Computed values

SnMg2S3 in P3m1, no. 156 was studied in PET-OMat-S (machine-learned potential), where its c11 equals 38.69 GPa, its c12 equals 57.62 GPa, its c13 equals 29.87 GPa, its c33 equals 73.24 GPa and its c44 equals -74.16 GPa. Within r2SCAN+rVV10, MgPb3Se2Te2 in R3m (remark: doubtful: it includes the strain energy of another functional's geometry) is found to have a formation energy per atom of -0.72 eV/atom. Within MACE-MPA-0 (machine-learned potential), MgPbSnSe3 in P3m1, no. 156 is found to have a Voigt–Reuss–Hill shear modulus of 22.20 GPa, a Young's modulus (Voigt–Reuss–Hill average) of 57.99 GPa, a c11 of 73.18 GPa, a c12 of 32.84 GPa, a c13 of 39.52 GPa and a c33 of 79.86 GPa. Measurements on SrCuF4 (I4/mcm) find a volume of 14.16 Å³/atom (diffraction). SrCuF4 in I4_1/a, no. 88 was studied in SevenNet-l3i5 (machine-learned potential), where its cell volume per atom equals 15.0 Å3/atom. BaNiPb3 in I4mm was studied in DFT-PBEsol, where its formation energy per atom equals -0.33 eV/atom. HfFe5 in F-43m, no. 216 (+2% biaxial strain in the (001) plane) was studied in DFT (LDA), where its DOS near E_F (about ±0.2 eV) equals 1.139 states/eV per atom, its degree of spin polarisation around E_F equals -26.89 %, its largest local magnetic moment (spin contribution) equals 2.717 μ_B, its magnetocrystalline anisotropy K per atom (K > 0 for an easy axis) equals -0.028 meV per atom, its MCA energy density (+ easy axis, − easy plane) equals -0.363 MJ/m³ and its orbital part of the moment on the most strongly magnetic element equals 0.067 μ_B. Within DFT (r2SCAN), Pd2Cu2Ag3 in Cm, no. 8 (+2% biaxial strain in the (010) plane) is found to have a cell parameter a of 9.072 Å, a b lattice parameter of 3.701 Å, a c-axis lattice parameter of 6.350 Å, a calculated density of 10.44 g/cm^3, an average nearest-neighbor distance of 2.697 Å and a minimum first-shell coordination distance d_min of Cu of 2.652 Å. Co5Pd3 in Pmm2, no. 25 was studied in EAM (force field), where its Voigt–Reuss–Hill shear modulus equals 54.74 GPa, its Young's modulus (Voigt–Reuss–Hill average) equals 149.1 GPa, its Voigt-Reuss-Hill Poisson ratio ν_VRH equals 0.361, its longitudinal sound speed in the polycrystalline material equals 5.018 km/s, its v_t (polycrystal) equals 2.337 km/s and its Debye temperature Θ_D from the average sound velocity equals 335.7 K. La2Fe2O3S2 in I4/mmm, no. 139 (+1.2% uniaxial strain along [110]) was studied in DFT-PBEsol, where its total magnetic moment per atom equals 0.85 Bohr magnetons per atom. Ca6Y2O in Fm-3m, no. 225 was studied in DFT-PBEsol, where its min. optical phonon freq. at Γ (imag. as negative) equals 49.12 1/cm. Sn2GePb in P-6m2, no. 187 (+1.6% biaxial strain in the (10-10) plane) was studied in SevenNet-0 (machine-learned potential), where its ΔE vs. the undeformed cell equals 1.591 meV per atom and its direction-averaged in-plane stress σ_ip (positive for tension) equals 0.445 GPa. Within GAM, Fe5CoNi in Cm, no. 8 is found to have a cell volume per atom of 12.0 Å3/atom. ordered Ga0.875Al0.125Te in P3m1, no. 156 was studied in rVV10, where its cell volume per atom equals 31.7 Å3/atom. Within DFT-PBEsol, LaIrSiP in P4/nmm, no. 129 is found to have a min. optical phonon freq. at Γ (imag. as negative) of 71.07 1/cm. Within r2SCAN+D4, CdAl2C in P63/mmc is found to have a formation energy per atom of -0.01 eV/atom. Within DFT (r2SCAN), CuLi2InF6 in R3, no. 146 is found to have a formation energy per atom of -2.59 eV/atom.